| Crystal | Space group | System | Method | Remark | Result | lab value |
|---|---|---|---|---|---|---|
| ordered AgAlSe0.5S1.5 | C2, #5 | - | DFT-r2SCAN | - | me* 0.22 m0 | - |
| O6 Ru2 Sr1 | P-31m, #162 | -4.5% (0001) biaxial strain | PET-MAD-S 1.6+D3(BJ) (machine-learned potential) | without LO-TO splitting | highest optical phonon frequency at Γ 604 cm⁻¹ | unstrained O6 Ru2 Sr1 (layered hexagonal, Ru honeycomb, P-31m): highest zone-centre phonon 632.5 cm⁻¹ (powder, 300 K, polarized Raman) |
| Ga3BAs2Sb2 | Pmm2 | - | PET-OMAD-S (machine-learned potential) | - | isotropic shear modulus μ (Hill approximation) 36.36 GPa; Young's modulus (Voigt–Reuss–Hill average) 91.97 GPa; Poisson's ratio νH in the Hill approximation 0.265; empirical-model Hv 5.491 GPa; isotropic aggregate VP 4.507 km s⁻¹; transverse elastic wave velocity in the polycrystal 2.550 km s⁻¹ | - |
| rhombohedral bismuth selenide | R-3m, #166 | [0001] axis strained by -4.5%, remaining dimensions unchanged | DFT (LDA) | - | energy difference ΔE with respect to the unstrained lattice 12.25 meV per atom; axial stress under uniaxial loading (tensile positive) -3.495 GPa | - |